1. Cu$_{2}$ScSi$_{2}$ (No. 129): r²SCAN calculated band-gap energy 0.00 eV
2. CoIrZr$_{2}$ (No. 63): r²SCAN calculated band-gap energy 0.00 eV
3. Se$_{8}$SnW$_{3}$ (No. 164): HISS calculated band-gap energy 0.00 eV
4. FePt$_{5}$Zn$_{4}$ (110) (No. 123), 7.9 Å thick film: PBEsol calculated band-gap energy 0.00 eV
5. ordered W$_{0.75}$Mo$_{0.25}$S$_{2}$ (No. 6), 2D form, 1-layer: HSE06+D3(BJ) calculated band-gap energy 2.28 eV [experimental value: W0.75Mo0.25S2 (alloy, P63/mmc): band gap = 2.27 eV (1 layer, 300 K, scanning tunnelling spectroscopy)]
6. Mg2SbAsSe6 (R3): HSE06+D3 calculated band-gap energy 2.18 eV
7. BaCd$_{2}$ (110) (No. 74), 4.4 Å thick film: r²SCAN calculated band-gap energy 0.00 eV
8. MoBiF6 (R-3), (10-10) surface, 4.9 Å film: HSE06 calculated band-gap energy 3.16 eV
9. MgZn2O3 (P-3m1), (10-10) surface, 7.8 Å film: PBEsol calculated band-gap energy 0.84 eV [experimental value: MgZn2O3 (alloy, P63mc): band gap = 3.99 eV (film, optical transmission)]
10. CrPt$_{7}$ (No. 2): HSE06 calculated band-gap energy 0.00 eV
11. AuBaPd$_{2}$ (11-20) (No. 166), 9.2 Å thick film: r2SCAN+SOC calculated band-gap energy 0.00 eV
12. MgTb (No. 221): MS-PBEl calculated band-gap energy 0.00 eV
13. CdSb$_{2}$Si, (110)-oriented slab, thickness ≈ 9 Å, indices referred to the ordered cell: PBEsol calculated band-gap energy 0.23 eV
14. NbRh (100) (No. 51), 20.4 Å thick film: LDA calculated band-gap energy 0.00 eV [experimental value: bulk NbRh (L1_0, P4/mmm): band gap = 0 eV (a metal, no gap)]
15. xenotime-type scandium arsenate: HSE06 calculated band-gap energy 5.85 eV
16. AgAlTe$_{3}$Zn (No. 1): r2SCAN+D4+SOC calculated band-gap energy 1.06 eV
17. V3N2 (R-3c), (0001) surface, 9.4 Å film: HSE06 calculated band-gap energy 0.00 eV
18. delafossite copper gallium oxide: LDA calculated band-gap energy 0.85 eV [experimental value: band gap = 2.55 eV (powder, optical absorption)]
19. La$_{3}$LuO$_{24}$W$_{6}$ (No. 1): PBEsol calculated band-gap energy 3.65 eV
20. Mo$_{2}$S$_{10}$Sn$_{2}$W (No. 8), 2D form, N = 2 layers: rVV10 calculated band-gap energy 0.39 eV
21. AgSn (100) (No. 87), 10.6 Å thick film: HSE12s calculated band-gap energy 0.00 eV
22. AlCu$_{2}$Ni (11-20) (No. 160), 5.2 Å thick film: HSE06 calculated band-gap energy 0.00 eV
23. Al$_{2}$V$_{5}$ (001) (No. 12), 19.9 Å thick film: r²SCAN calculated band-gap energy 0.00 eV
24. Cu$_{13}$Pt$_{2}$ (No. 2): HISS calculated band-gap energy 0.00 eV